Formula, Symmetry, Functional, Remark, Calculated band-gap energy [eV], measured
CaAs2 (calcium arsenide), Pnma, HSE06, -, 0.00, -
In6PoO12, R-3, HSE06, -, 2.00, -
trirutile CoSb2O6, -, HSE06, -, 1.87, "optical gap = 1.82 eV (powder, UV-visible spectroscopy)"
MgRu2Si (magnesium ruthenium silicide), Fm-3m, HSE06, -, 0.00, -
CrSi2 (chromium silicide), I4/mmm, HSE06, -, 0.00, "CrSi2 (phase not stated): band gap = 0.3 eV (single crystal, thermal gap from resistivity slope, high-temperature resistivity)"
chalcopyrite AgInS2, I-42d, HSE06, -, 1.47, band gap = 1.87 eV (tetragonal chalcopyrite)
Na3DyTm2Te6 (sodium dysprosium thulium telluride), C2/m, HSE06, 4f levels left out, 1.81, -
Sc(IO3)3, R-3, HSE06, -, 5.27, Sc(IO3)3 (P63): band gap = 4.52 eV (UV-vis-NIR optical absorption edge)
KBiHg2F8, Pmmm, r2SCAN, -, 2.98, -
Na3La2CeTe6 (sodium lanthanum cerium telluride), C2/m, HSE06, -, 2.05, -
Sr4Cu2O7, P21/c, HSE06, -, 2.17, -
K2BiPaO6, Fm-3m, HSE06, -, 3.12, -
K2Na4Fe2O5 (potassium sodium iron oxide), P4_2/mnm, HSE06, -, 2.98, -
NaBaRh4P4, Cmmm, r2SCAN, -, 0.00, -
KBr2F11, I4/mcm, HSE06, -, 4.46, -
Zr3Ni2IrAl3 intermetallic, P-62m, r2SCAN, -, 0.00, -